r2SCAN+D3(BJ)-ATM predicts that Ca substituting for Zn (site 1 of 8) in ZnS [P3m1] (1 in 24) has a computed largest spacing between adjacent energy levels near the Fermi level of 2.764 eV and a computed energy gap between occupied and unoccupied states of 2.764 eV. Experiment gives ZnS (phase not stated) a band gap of 3.8 eV (n-type).

r2SCAN+D3(BJ)-ATM predicts that a neutral V_Ag center in tetragonal NaAg2PS4 [#121] (32-atom host supercell, chemical potentials taken from the elemental phases) (remark: doubtful: it includes the strain energy of another functional's geometry) has a formation enthalpy of 0.83 eV.

r2SCAN gives tetragonal ThAsS(101) [#129] (10.7 Å thick) a mean nearest-neighbour distance of 2.836 Å, a slab thickness d between the centres of the outermost atoms of 9.735 Å and a shortest interatomic distance of 2.661 Å.

HSE06 gives a Pt_Hf center in tetragonal strontium hafnate (dopant: Pt, 25%) a computed largest spacing between adjacent energy levels near the Fermi level of 3.642 eV and a computed energy gap between occupied and unoccupied states of 3.642 eV. In the lab, undoped SrHfO3 (cubic perovskite, Pm-3m) shows a band gap of 6.1 eV.

BEEF-vdW predicts that triclinic MnVSn2Se8 [#2] (remark: not the ground state; doubtful: it relaxed to a cell whose proportions differ from the given one's by over 8%) has an E_form of -0.39 eV/atom.

PET-OMat-S (machine-learned potential) predicts that Hf15B3C2N10 [Cm] (far pair) has a pair association energy (negative favors association) of 0.038 eV.

HSE12s gives a sheet of γ′-GaSe [R-3m] (2 layers) an IP of 6.00 eV. Experiment gives GaSe (P-6m2) an ionisation energy of 5.4 eV (ultraviolet photoemission in ultrahigh vacuum).

LDA gives a neutral Mn vacancy in YMn2Al2C [P4/mmm] (24-atom cell, from the pure elements) (remark: doubtful: it includes the strain energy of another functional's geometry) a formation enthalpy of 2.46 eV.

MACE-MPA-0 (machine-learned potential) gives a Hg_Cu center in tetragonal Cs5CuO2Te [#123] (1 out of 4) a substitutional energy of 1.19 eV.

PBEsol predicts that orthorhombic ZrWGe [#62] has an E_form of -0.55 eV/atom.

PBEsol gives monoclinic CuNiO2(100) [#12] (7.2 Å thick) an electron work function of 4.89 eV.

r2SCAN+SOC predicts that a neutral Zn_i center in hexagonal LaZnSi [#194] (24-atom host supercell, chemical potentials taken from the elemental phases) has a formation enthalpy of 1.27 eV.

r2SCAN gives a neutral v_O center (next to 2 Ti and 2 V) in orthorhombic V4HfTiO10 [#38] (48-atom host supercell) a net spin magnetisation per cell of 24 Bohr magnetons and a largest local magnetic moment (spin contribution) of 1.614 Bohr magnetons.

HSE06 predicts that a neutral Sc_Zr center in tetragonal Sc4ZrCu [#123] (24-atom host supercell) has a D(E) averaged from about 0.4 eV below to about 0.4 eV above E_F of 0.876 states/eV per atom.

HISS gives FeB-type titanium monosilicide [#62] a D(E) averaged from about 0.4 eV below to about 0.4 eV above E_F of 0.231 states/eV per atom.

HSE06 predicts that a N_C center (site 2 of 3) in rhombohedral Nb2Ti3C5 [#166] (1 out of 20) has a D(E) averaged from about 0.4 eV below to about 0.4 eV above E_F of 0.239 states/eV per atom.

r2SCAN+rVV10 predicts that Ga substituting for Mo in scheelite-type BaMoO4 [I41/a] (25% Ga) has a net spin magnetisation per cell of 3 Bohr magnetons and a largest local magnetic moment (spin contribution) of 0.704 Bohr magnetons.

r2SCAN gives a neutral Zn_Pt center in cubic PtZn7 [#225] (32-atom supercell, Zn-rich conditions) a formation enthalpy of 0.44 eV.

TASK gives cubic Ta4Pt4Al3In [#215] an effective mass of electrons of 0.22 m_0.

r2SCAN predicts that rhombohedral BaTiH4(11-20) [#166] (6.9 Å thick) has a D(E) averaged from about 0.2 eV below to about 0.2 eV above E_F of 0.375 states/eV per atom.

HISS+SOC gives cubic CaTcF6(110) [#225] (8.8 Å thick) a D(E) averaged from about 0.2 eV below to about 0.2 eV above E_F of 0.655 states/eV per atom.

HISS predicts that tetragonal CsIBrF [#139] has a directional harmonic mean hole mass ⟨1/m_h*⟩⁻¹ of 1.815 m_0.

HSE06 gives a Ga_Si center in trigonal Ti3FeAl3Si2 [#157] (1 out of 6) (remark: doubtful: the cell isn't fully relaxed) a substitutional energy of 0.24 eV.

r2SCAN+SOC predicts that monoclinic Zr2TiC2 [#12] has a D(E) averaged from about 0.2 eV below to about 0.2 eV above E_F of 0.376 states/eV per atom.